Calculated properties

Formula & Space group & System & observed & Functional & Result \\
\hline
LiAg5Br6 & P3m1 & - & - & r2SCAN+D4, harmonic & lowest Γ-point optical phonon frequency (r2SCAN, negative if imaginary) 6 1/cm; r2SCAN wavenumber of the highest optical mode at Γ excluding the non-analytical term 255 1/cm; r2SCAN frequency of the softest cell-doubling mode (imaginary shown as negative) -14 1/cm; most negative vibrational frequency with the r2SCAN meta-GGA (0 if all frequencies are real) -14 1/cm; highest r2SCAN phonon frequency 310 1/cm \\
Nb2Se & C2/m & - & - & r2SCAN, harmonic & lowest Γ-point optical phonon frequency (r2SCAN, negative if imaginary) 43 1/cm; r2SCAN wavenumber of the highest optical mode at Γ excluding the non-analytical term 257 1/cm; r2SCAN frequency of the softest cell-doubling mode (imaginary shown as negative) 19 1/cm; most negative vibrational frequency with the r2SCAN meta-GGA (0 if all frequencies are real) 0 1/cm; highest r2SCAN phonon frequency 258 1/cm; first moment of the normalized r2SCAN phonon density of states 171 1/cm \\
TlPaO3 & Pm-3m & - & - & r2SCAN, harmonic & lowest Γ-point optical phonon frequency (r2SCAN, negative if imaginary) 52 1/cm; r2SCAN wavenumber of the highest optical mode at Γ excluding the non-analytical term 408 1/cm; r2SCAN frequency of the softest cell-doubling mode (imaginary shown as negative) 43 1/cm; most negative vibrational frequency with the r2SCAN meta-GGA (0 if all frequencies are real) 0 1/cm; highest r2SCAN phonon frequency 798 1/cm; first moment of the normalized r2SCAN phonon density of states 216 1/cm \\
Sc7ZrV7O28(CO4) & Fmm2 & - & - & r2SCAN, harmonic & lowest Γ-point optical phonon frequency (r2SCAN, negative if imaginary) 93 1/cm; r2SCAN wavenumber of the highest optical mode at Γ excluding the non-analytical term 1017 1/cm; r2SCAN frequency of the softest cell-doubling mode (imaginary shown as negative) 61 1/cm; most negative vibrational frequency with the r2SCAN meta-GGA (0 if all frequencies are real) 0 1/cm; highest r2SCAN phonon frequency 1044 1/cm; first moment of the normalized r2SCAN phonon density of states 419 1/cm \\
Zr3Al & I4/mmm & - & - & r2SCAN, harmonic & lowest Γ-point optical phonon frequency (r2SCAN, negative if imaginary) 126 1/cm; r2SCAN wavenumber of the highest optical mode at Γ excluding the non-analytical term 267 1/cm; r2SCAN frequency of the softest cell-doubling mode (imaginary shown as negative) 82 1/cm; most negative vibrational frequency with the r2SCAN meta-GGA (0 if all frequencies are real) 0 1/cm; highest r2SCAN phonon frequency 273 1/cm; first moment of the normalized r2SCAN phonon density of states 165 1/cm \\
ZnIn6Al2SnN10 & P1 & - & - & r2SCAN, harmonic & lowest Γ-point optical phonon frequency (r2SCAN, negative if imaginary) 94 1/cm; r2SCAN wavenumber of the highest optical mode at Γ excluding the non-analytical term 687 1/cm; r2SCAN frequency of the softest cell-doubling mode (imaginary shown as negative) 59 1/cm; most negative vibrational frequency with the r2SCAN meta-GGA (0 if all frequencies are real) 0 1/cm; highest r2SCAN phonon frequency 724 1/cm; first moment of the normalized r2SCAN phonon density of states 375 1/cm \\
CaIr2Si2 & Pnma & - & - & r2SCAN, harmonic & lowest Γ-point optical phonon frequency (r2SCAN, negative if imaginary) 35 1/cm; r2SCAN wavenumber of the highest optical mode at Γ excluding the non-analytical term 467 1/cm; r2SCAN frequency of the softest cell-doubling mode (imaginary shown as negative) 28 1/cm; most negative vibrational frequency with the r2SCAN meta-GGA (0 if all frequencies are real) 0 1/cm; highest r2SCAN phonon frequency 467 1/cm; first moment of the normalized r2SCAN phonon density of states 219 1/cm \\
Bi4Cu4O4S5 & I4/mmm & - & - & r2SCAN+rVV10, harmonic & lowest Γ-point optical phonon frequency (r2SCAN, negative if imaginary) 10 1/cm; r2SCAN wavenumber of the highest optical mode at Γ excluding the non-analytical term 538 1/cm; r2SCAN frequency of the softest cell-doubling mode (imaginary shown as negative) 4 1/cm; highest r2SCAN phonon frequency 538 1/cm \\
MnCo4Al5 & R-3m & - & - & r2SCAN, harmonic & lowest Γ-point optical phonon frequency (r2SCAN, negative if imaginary) 131 1/cm; r2SCAN wavenumber of the highest optical mode at Γ excluding the non-analytical term 383 1/cm; r2SCAN frequency of the softest cell-doubling mode (imaginary shown as negative) 75 1/cm; most negative vibrational frequency with the r2SCAN meta-GGA (0 if all frequencies are real) 0 1/cm; highest r2SCAN phonon frequency 408 1/cm; first moment of the normalized r2SCAN phonon density of states 264 1/cm \\
InHf3N5 & Cmcm & - & - & r2SCAN, harmonic & lowest Γ-point optical phonon frequency (r2SCAN, negative if imaginary) -12 1/cm; r2SCAN wavenumber of the highest optical mode at Γ excluding the non-analytical term 707 1/cm; r2SCAN frequency of the softest cell-doubling mode (imaginary shown as negative) -17 1/cm; most negative vibrational frequency with the r2SCAN meta-GGA (0 if all frequencies are real) -17 1/cm; highest r2SCAN phonon frequency 711 1/cm \\
Hf5As4 & P63/mcm & - & - & r2SCAN, harmonic & lowest Γ-point optical phonon frequency (r2SCAN, negative if imaginary) 64 1/cm; r2SCAN wavenumber of the highest optical mode at Γ excluding the non-analytical term 268 1/cm; r2SCAN frequency of the softest cell-doubling mode (imaginary shown as negative) 27 1/cm; most negative vibrational frequency with the r2SCAN meta-GGA (0 if all frequencies are real) 0 1/cm; highest r2SCAN phonon frequency 268 1/cm; first moment of the normalized r2SCAN phonon density of states 139 1/cm \\
Y2ZrO4F2 & P-3m1 & - & - & r2SCAN+rVV10, harmonic & lowest Γ-point optical phonon frequency (r2SCAN, negative if imaginary) 107 1/cm; r2SCAN wavenumber of the highest optical mode at Γ excluding the non-analytical term 599 1/cm; r2SCAN frequency of the softest cell-doubling mode (imaginary shown as negative) -30 1/cm; most negative vibrational frequency with the r2SCAN meta-GGA (0 if all frequencies are real) -30 1/cm; highest r2SCAN phonon frequency 645 1/cm \\
LiGdZn2N16H32Cl8 & P2/m & - & - & harmonic phonons (r2SCAN+rVV10, with PBEsol's Born charges) & lowest Γ-point optical phonon frequency (r2SCAN, negative if imaginary) -64 1/cm; r2SCAN wavenumber of the highest optical mode at Γ excluding the non-analytical term 3508 1/cm; r2SCAN frequency of the softest cell-doubling mode (imaginary shown as negative) -71 1/cm; most negative vibrational frequency with the r2SCAN meta-GGA (0 if all frequencies are real) -71 1/cm; highest r2SCAN phonon frequency 3509 1/cm \\
CuPdVO6 & P-421m & - & - & r2SCAN, harmonic & lowest Γ-point optical phonon frequency (r2SCAN, negative if imaginary) 82 1/cm; r2SCAN wavenumber of the highest optical mode at Γ excluding the non-analytical term 777 1/cm; r2SCAN frequency of the softest cell-doubling mode (imaginary shown as negative) 70 1/cm; most negative vibrational frequency with the r2SCAN meta-GGA (0 if all frequencies are real) 0 1/cm; highest r2SCAN phonon frequency 778 1/cm; first moment of the normalized r2SCAN phonon density of states 384 1/cm \\
La4CuSb4 & I-42m & - & - & r2SCAN, harmonic & lowest Γ-point optical phonon frequency (r2SCAN, negative if imaginary) 67 1/cm; r2SCAN wavenumber of the highest optical mode at Γ excluding the non-analytical term 161 1/cm; r2SCAN frequency of the softest cell-doubling mode (imaginary shown as negative) 38 1/cm; most negative vibrational frequency with the r2SCAN meta-GGA (0 if all frequencies are real) 0 1/cm; highest r2SCAN phonon frequency 163 1/cm; first moment of the normalized r2SCAN phonon density of states 107 1/cm \\
LaPd3Al2 & P6/mmm & - & - & r2SCAN, harmonic & lowest Γ-point optical phonon frequency (r2SCAN, negative if imaginary) -26 1/cm; r2SCAN wavenumber of the highest optical mode at Γ excluding the non-analytical term 331 1/cm; r2SCAN frequency of the softest cell-doubling mode (imaginary shown as negative) -44 1/cm; most negative vibrational frequency with the r2SCAN meta-GGA (0 if all frequencies are real) -44 1/cm; highest r2SCAN phonon frequency 352 1/cm \\
Hf3B2Te & P63/mmc & - & - & r2SCAN, harmonic & lowest Γ-point optical phonon frequency (r2SCAN, negative if imaginary) 49 1/cm; r2SCAN wavenumber of the highest optical mode at Γ excluding the non-analytical term 569 1/cm; r2SCAN frequency of the softest cell-doubling mode (imaginary shown as negative) 28 1/cm; most negative vibrational frequency with the r2SCAN meta-GGA (0 if all frequencies are real) 0 1/cm; highest r2SCAN phonon frequency 600 1/cm; first moment of the normalized r2SCAN phonon density of states 260 1/cm \\
Zr8Al5N4 & P63/m & - & - & r2SCAN, harmonic & lowest Γ-point optical phonon frequency (r2SCAN, negative if imaginary) 77 1/cm; r2SCAN wavenumber of the highest optical mode at Γ excluding the non-analytical term 542 1/cm; r2SCAN frequency of the softest cell-doubling mode (imaginary shown as negative) -42 1/cm; most negative vibrational frequency with the r2SCAN meta-GGA (0 if all frequencies are real) -42 1/cm; highest r2SCAN phonon frequency 542 1/cm \\
RbKSi2 & P23 & - & - & r2SCAN, harmonic & lowest Γ-point optical phonon frequency (r2SCAN, negative if imaginary) 31 1/cm; r2SCAN wavenumber of the highest optical mode at Γ excluding the non-analytical term 494 1/cm; r2SCAN frequency of the softest cell-doubling mode (imaginary shown as negative) 36 1/cm; most negative vibrational frequency with the r2SCAN meta-GGA (0 if all frequencies are real) 0 1/cm; highest r2SCAN phonon frequency 494 1/cm; first moment of the normalized r2SCAN phonon density of states 159 1/cm \\
Ta2C & P63mc & - & - & r2SCAN, harmonic & lowest Γ-point optical phonon frequency (r2SCAN, negative if imaginary) 35 1/cm; r2SCAN wavenumber of the highest optical mode at Γ excluding the non-analytical term 663 1/cm; r2SCAN frequency of the softest cell-doubling mode (imaginary shown as negative) 21 1/cm; most negative vibrational frequency with the r2SCAN meta-GGA (0 if all frequencies are real) 0 1/cm; highest r2SCAN phonon frequency 687 1/cm; first moment of the normalized r2SCAN phonon density of states 318 1/cm \\
W5Si6 & I4/mmm & - & - & r2SCAN, harmonic & lowest Γ-point optical phonon frequency (r2SCAN, negative if imaginary) 89 1/cm; r2SCAN wavenumber of the highest optical mode at Γ excluding the non-analytical term 444 1/cm; r2SCAN frequency of the softest cell-doubling mode (imaginary shown as negative) 47 1/cm; most negative vibrational frequency with the r2SCAN meta-GGA (0 if all frequencies are real) 0 1/cm; highest r2SCAN phonon frequency 444 1/cm; first moment of the normalized r2SCAN phonon density of states 258 1/cm \\
InI & Fm-3m & - & - & r2SCAN, harmonic & lowest Γ-point optical phonon frequency (r2SCAN, negative if imaginary) 47 1/cm; r2SCAN wavenumber of the highest optical mode at Γ excluding the non-analytical term 47 1/cm; r2SCAN frequency of the softest cell-doubling mode (imaginary shown as negative) -8 1/cm; most negative vibrational frequency with the r2SCAN meta-GGA (0 if all frequencies are real) -8 1/cm; highest r2SCAN phonon frequency 97 1/cm \\
Be15In2Ge15N32 & P1 & - & - & r2SCAN, harmonic & lowest Γ-point optical phonon frequency (r2SCAN, negative if imaginary) 122 1/cm; r2SCAN wavenumber of the highest optical mode at Γ excluding the non-analytical term 882 1/cm; r2SCAN frequency of the softest cell-doubling mode (imaginary shown as negative) 84 1/cm; most negative vibrational frequency with the r2SCAN meta-GGA (0 if all frequencies are real) 0 1/cm; highest r2SCAN phonon frequency 914 1/cm; first moment of the normalized r2SCAN phonon density of states 523 1/cm \\
Ti2ZnN & P-3m1 & - & - & r2SCAN, harmonic & lowest Γ-point optical phonon frequency (r2SCAN, negative if imaginary) 29 1/cm; r2SCAN wavenumber of the highest optical mode at Γ excluding the non-analytical term 597 1/cm; r2SCAN frequency of the softest cell-doubling mode (imaginary shown as negative) -35 1/cm; most negative vibrational frequency with the r2SCAN meta-GGA (0 if all frequencies are real) -35 1/cm; highest r2SCAN phonon frequency 610 1/cm \\
Sr3Pd15Bi2 & P4/mmm & - & - & r2SCAN, harmonic & lowest Γ-point optical phonon frequency (r2SCAN, negative if imaginary) 33 1/cm; r2SCAN wavenumber of the highest optical mode at Γ excluding the non-analytical term 172 1/cm; r2SCAN frequency of the softest cell-doubling mode (imaginary shown as negative) 16 1/cm; most negative vibrational frequency with the r2SCAN meta-GGA (0 if all frequencies are real) 0 1/cm; highest r2SCAN phonon frequency 182 1/cm; first moment of the normalized r2SCAN phonon density of states 104 1/cm \\
orthorhombic SrSnO3 & Pnma & - & - & r2SCAN, harmonic & lowest Γ-point optical phonon frequency (r2SCAN, negative if imaginary) 96 1/cm; r2SCAN wavenumber of the highest optical mode at Γ excluding the non-analytical term 751 1/cm; r2SCAN frequency of the softest cell-doubling mode (imaginary shown as negative) 70 1/cm; most negative vibrational frequency with the r2SCAN meta-GGA (0 if all frequencies are real) 0 1/cm; highest r2SCAN phonon frequency 751 1/cm; first moment of the normalized r2SCAN phonon density of states 311 1/cm \\
Mg31BeSe32 & P-43m & element: Be & - & r2SCAN, harmonic & lowest Γ-point optical phonon frequency (r2SCAN, negative if imaginary) 58 1/cm; r2SCAN wavenumber of the highest optical mode at Γ excluding the non-analytical term 418 1/cm; r2SCAN frequency of the softest cell-doubling mode (imaginary shown as negative) 43 1/cm; most negative vibrational frequency with the r2SCAN meta-GGA (0 if all frequencies are real) 0 1/cm; highest r2SCAN phonon frequency 423 1/cm; first moment of the normalized r2SCAN phonon density of states 194 1/cm \\
Ca3SbN & Pm-3m & - & - & r2SCAN, harmonic & lowest Γ-point optical phonon frequency (r2SCAN, negative if imaginary) 115 1/cm; r2SCAN wavenumber of the highest optical mode at Γ excluding the non-analytical term 322 1/cm; r2SCAN frequency of the softest cell-doubling mode (imaginary shown as negative) 74 1/cm; most negative vibrational frequency with the r2SCAN meta-GGA (0 if all frequencies are real) 0 1/cm; highest r2SCAN phonon frequency 476 1/cm; first moment of the normalized r2SCAN phonon density of states 204 1/cm \\
LuB2C2 & Pbam & - & - & r2SCAN, harmonic & lowest Γ-point optical phonon frequency (r2SCAN, negative if imaginary) 100 1/cm; r2SCAN wavenumber of the highest optical mode at Γ excluding the non-analytical term 1201 1/cm; r2SCAN frequency of the softest cell-doubling mode (imaginary shown as negative) 59 1/cm; most negative vibrational frequency with the r2SCAN meta-GGA (0 if all frequencies are real) 0 1/cm; highest r2SCAN phonon frequency 1201 1/cm; first moment of the normalized r2SCAN phonon density of states 600 1/cm \\
Ag3TaTe4 & P-43m & - & - & r2SCAN, harmonic & lowest Γ-point optical phonon frequency (r2SCAN, negative if imaginary) 36 1/cm; r2SCAN wavenumber of the highest optical mode at Γ excluding the non-analytical term 199 1/cm; r2SCAN frequency of the softest cell-doubling mode (imaginary shown as negative) 17 1/cm; most negative vibrational frequency with the r2SCAN meta-GGA (0 if all frequencies are real) 0 1/cm; highest r2SCAN phonon frequency 203 1/cm; first moment of the normalized r2SCAN phonon density of states 109 1/cm \\
w-BAs & - & - & BAs (zinc blende, F-43m): highest zone-centre phonon = 698 cm⁻¹ (single crystal, 294 K, Raman spectroscopy) & r2SCAN, harmonic & lowest Γ-point optical phonon frequency (r2SCAN, negative if imaginary) 139 1/cm; r2SCAN wavenumber of the highest optical mode at Γ excluding the non-analytical term 708 1/cm; r2SCAN frequency of the softest cell-doubling mode (imaginary shown as negative) 111 1/cm; most negative vibrational frequency with the r2SCAN meta-GGA (0 if all frequencies are real) 0 1/cm; highest r2SCAN phonon frequency 727 1/cm; first moment of the normalized r2SCAN phonon density of states 439 1/cm \\
Ni3N & Cmmm & - & - & r2SCAN, harmonic & lowest Γ-point optical phonon frequency (r2SCAN, negative if imaginary) 101 1/cm; r2SCAN wavenumber of the highest optical mode at Γ excluding the non-analytical term 638 1/cm; r2SCAN frequency of the softest cell-doubling mode (imaginary shown as negative) -84 1/cm; most negative vibrational frequency with the r2SCAN meta-GGA (0 if all frequencies are real) -84 1/cm; highest r2SCAN phonon frequency 702 1/cm \\